{"formula": "HfSiO₄", "sg": "P4̄2₁m, no. 113", "measured": "HfSiO4 (I41/amd): volume 10.73 Å³/atom (diffraction)", "xc": "PET-OMAD-S (machine-learned potential)", "volume per atom [Å^3/atom]": 10}
{"formula": "ZrTi3C4", "sg": "Pm-3m", "xc": "r²SCAN", "volume per atom [Å^3/atom]": 11}